GaPOS3 in P1 ([001] axis strained uniaxially by -2.4%) was studied in GW (G0W0 from HSE06), where its calculated band gap E_g equals 5.12 eV.

Hf4SnS6Se4 in P3m1 was studied in HSE06+D3(BJ), where its calculated band gap E_g equals 1.24 eV.

SrPb5Te6 in C2/m (on the lattice of SrCa5Te6) was studied in B1WC, where its calculated band gap E_g equals 1.54 eV.

CaAl2Te4 in P4/nbm was studied in DFT-HSE06, where its calculated band gap E_g equals 1.98 eV.

NbRh in P4/mmm (-0.8% biaxial strain in the (100) plane) was studied in DFT-r2SCAN, where its calculated band gap E_g equals 0.00 eV. In experiments on unstrained NbRh (L1_0, P4/mmm), the band gap is 0 eV (a metal, no gap).

Within DFT-HSE06, Sn7S2Se2Te3 in R-3m is found to have a calculated band gap E_g of 0.00 eV.

Hf2ZrPt3Ni3Zn3 in Imm2 was studied in DFT-HSE06, where its calculated band gap E_g equals 0.00 eV.

In2BP2Sb in P3m1 was studied in DFT-HSE06, where its calculated band gap E_g equals 0.00 eV.

TiVNb2N2 in Imm2 was studied in DFT-HSE06, where its calculated band gap E_g equals 0.00 eV.

Within HISS, Cu2CdGeS2Te2 in Fmm2 is found to have a calculated band gap E_g of 1.28 eV.

Y2ScInN4 in P4/mmm (under biaxial strain of -1.5% in the (001) plane, other dimensions fixed) was studied in M06-2X, where its calculated band gap E_g equals 4.19 eV.

Mo4SSe7 in P3m1 was studied in r²SCAN+rVV10, where its calculated band gap E_g equals 0.00 eV.

Al4N3As in Pmm2 (lattice fixed to that of Ga4N3As) was studied in HSE12s, where its calculated band gap E_g equals 0.00 eV.

Within PBEsol+DMFT, niobium arsenide (NbAs) in P-6m2 is found to have a calculated band gap E_g of 0.00 eV. Experimentally, NbAs (I41md) has a band gap of 0 eV (metallic, no gap).

CdHgZn2Te4 in P-42m was studied in PBE0, where its calculated band gap E_g equals 1.86 eV.

Within optB86b-vdW, TiB in P21/m is found to have a calculated band gap E_g of 0.00 eV. In experiments on TiB (Pnma), the band gap is 0 eV (a metal, no gap).

Within DFT-PBEsol, CrZnAl2 in I-4m2 is found to have a calculated band gap E_g of 0.00 eV.

Cu2CdSnSeTe3 in Cm ([010] axis strained uniaxially by -1.5%) was studied in DFT (LDA), where its calculated band gap E_g equals 0.00 eV.

Within LDA (VWN), Sn2ZrS4Se2 in P3m1 is found to have a calculated band gap E_g of 0.41 eV.

Within r²SCAN+rVV10, ZrAlN2 in I41/amd is found to have a calculated band gap E_g of 0.00 eV.

NbAuAl2 in P4/mmm (-2% biaxial strain in the (100) plane) was studied in DFT-PBEsol, where its calculated band gap E_g equals 0.00 eV.

Within HISS+SOC, Zr2AuZn in Pmmm is found to have a calculated band gap E_g of 0.00 eV.

Within sX-LDA, hafnium titanate (HfTiO4) in P2_1/m is found to have a calculated band gap E_g of 5.14 eV. Measurements on HfTiO4 (orthorhombic, Pbcn) find an optical gap of 3.42 eV (film, annealed, indirect allowed transition, XPS Hf:Ti 0.38:0.62, optical absorption).

zinc silicon nitride (ZnSiN2) in R3m was studied in DFT-HSE06, where its calculated band gap E_g equals 2.03 eV.